Simulation summary

With PBEsol+SOC, we obtain for fluorite-type Al2Pt (-1% biaxial strain parallel to (001)) a DOS near EF (about ±0.2 eV) of 0.392 states/eV per atom and an average Fermi velocity of 9.401 10⁵ m/s. With DFT-PBE, we obtain for Mo2Ti2C3 (R3m) (-1% biaxial strain parallel to (0001)) a DOS near EF (about ±0.2 eV) of 0.517 states/eV per atom, a strain energy of 3.685 meV per atom and an average in-plane stress (σxx + σyy)/2 (tensile > 0) of -5.387 GPa. With DFT-r2SCAN, we obtain for Ni5Pd2 (R-3m) (spin polarisation off) (remark: doubtful: it includes the strain energy of another functional's geometry) an E − E(FM start) of 153.9 meV per Ni atom. With DFT-PBE, we obtain for TaGa3 (I4/mmm) (at 9 GPa) (remark: doubtful) a ħω_p (directional average) of 2.512 eV, an in-plane Drude plasma frequency of 2.506 eV, a Drude plasma energy ħω_p along the c axis of 2.524 eV, a mean ρ0 × λ over crystal directions of 40.54 10⁻¹⁶ Ω m² and a ρλ figure of merit for basal-plane transport of 45.27 10⁻¹⁶ Ω m². Calculations on LiAgTaNbO6 (R3) (+2% uniaxial strain along [1-100]) with PET-MAD-S 1.6 (machine-learned potential) yield an atomic volume of 11.6 Å3/atom. Calculations on PtCo6Fe (P4/mmm) (-0.75% biaxial strain parallel to (110)) with DFT-PBEsol yield a net magnetic moment μ of 1.59 μB per atom. Calculations on cubic CsSnCl3 (Pm-3m) with DFT-r2SCAN yield an isotropic shear modulus μ (Hill approximation) of 10.95 GPa, a polycrystalline Young's modulus (Hill) of 28.79 GPa, a c11 of 57.37 GPa, a c12 of 10.04 GPa and a c44 of 6.16 GPa. With DFT-r2SCAN, we obtain for AgLiF2 (R-3m) (-3% strain applied along the [1-100] axis) a conduction-band effective mass of 1.08 m_e. With DFT (LDA), we obtain for KSbS2 (R-3m) a K0 of 51 GPa. With DFT (LDA), we obtain for Al3Ga2PAs4 (I-4m2) a theoretical electronic band gap of 1.17 eV. Calculations on Fe8WMoZr2 (P3m1) with PET-OMat-S (machine-learned potential) yield an isotropic shear modulus μ (Hill approximation) of 59.32 GPa, a polycrystalline Young's modulus (Hill) of 150.4 GPa, a c11 of 177.2 GPa, a c12 of 45.19 GPa, a c13 of 78.74 GPa and a c33 of 233.0 GPa. Calculations on Pd3Rb2S4 (Fmmm) with DFT-PBEsol yield an atomic volume of 24.2 Å3/atom. With DFT-PBEsol, we obtain for SnHfSiO6 (P2) (+1.5% uniaxial strain along [010]) a conduction-band effective mass of 0.82 m_e. Calculations on a two-dimensional structure of Ge2SbScSe5 (strained -2% along both in-plane axes) with DFT-PBEsol (remark: doubtful) yield a hole conductivity effective mass (directional harmonic mean) of 0.205 m_e. With PET-MAD-S 1.6 (machine-learned potential), we obtain for ordered Mg0.5Zn0.5O (R3m) (+1.6% biaxial strain parallel to (0001)) an atomic volume of 12.1 Å3/atom. Calculations on TaSiC2 (Pm) (-0.75% strain applied along the [001] axis) with DFT-r2SCAN yield a DOS near EF (about ±0.4 eV) of 0.315 states/eV per atom, a strain energy of 0.480 meV per atom and a uniaxial stress σ (positive in tension) of -1.761 GPa. With LAK, we obtain for YSc2InN4 (P2/m) (+1.5% biaxial strain in the (001) plane) a strain energy of 7.313 meV per atom and an average in-plane stress (σxx + σyy)/2 (tensile > 0) of 6.257 GPa. With DFT-PBEsol, we obtain for a two-dimensional structure of ordered Ta2Se0.5Te0.5 a work function φ of 3.87 eV. With optB88-vdW, we obtain for α-GeTe (R3m) (pressure: 2 GPa) an atomic volume of 27.0 Å3/atom. Experiment gives GeTe (Fm-3m) at ambient pressure a volume of 27.27 Å³/atom (diffraction). Calculations on Zn2MgNi (P4/mmm) with DFT (LDA) yield a DOS near EF (about ±0.2 eV) of 0.401 states/eV per atom. Calculations on NbTaO5 (Cmmm) with DFT-r2SCAN yield a theoretical minimum direct band gap of 1.663 eV. With WC, we obtain for Ca2Ge (P6_3/mmc) (pressure: 4 GPa) a DOS near EF (about ±0.2 eV) of 0.083 states/eV per atom. With DFT-PBEsol, we obtain for AlInMgO4 (Imma) (-2% strain applied along the [001] axis) a conduction-band effective mass of 0.30 m_e. With DFT-r2SCAN, we obtain for wurtzite CdSe an isotropic shear modulus μ (Hill approximation) of 14.94 GPa, a polycrystalline Young's modulus (Hill) of 40.88 GPa, a c11 of 72.63 GPa, a c12 of 44.34 GPa and a c13 of 37.41 GPa. In experiments on it, the shear modulus is 15.3 GPa, the Young's modulus is 42 GPa, the C11 is 74.1 GPa, the C12 is 46.09 GPa (wurtzite, single crystal, 298 K, adiabatic) and the C13 is 39.3 GPa (single crystal, 298 K). With DFT-r2SCAN, we obtain for CsRbHfI6 (F-43m) (remark: doubtful: it includes the strain energy of another functional's geometry) an E_form of -1.60 eV per atom. Calculations on AlInAsSb (Pmm2) (+0.5% biaxial strain parallel to (001)) with PET-MAD-S 1.6 (machine-learned potential) (remark: without LO-TO splitting) yield a highest Γ-point phonon frequency of 324 cm^-1. With PBE+D3(BJ), we obtain for Al2B2N3Sb (P3m1) (remark: doubtful) an E_form of -0.06 eV per atom. With DFT-r2SCAN, we obtain for FeMnTa2 (P4/mmm) a net magnetic moment μ of 0.22 μB per atom. Calculations on SiGe7 (P3m1) (-3% uniaxial strain along [0001]) with PBE0 (remark: doubtful: the step to a band edge, which was taken from another method's bands, may not hold here) yield a theoretical electronic band gap of 0.66 eV. Calculations on Ti2VHfO8 (Cmmm) (same cell size and shape as HfNbTi2O8) with TPSS yield a maximum spin magnetic moment on a single atom of 0.907 μB. Calculations on HgCdSSe (R3m) with DFT-r2SCAN yield a minimum optical phonon frequency ω_min at the Γ point (imaginary modes negative) of 25.03 cm^-1. Calculations on In2GaSb3 (P3m1) with DFT-PBEsol yield an atomic volume of 32.6 Å3/atom.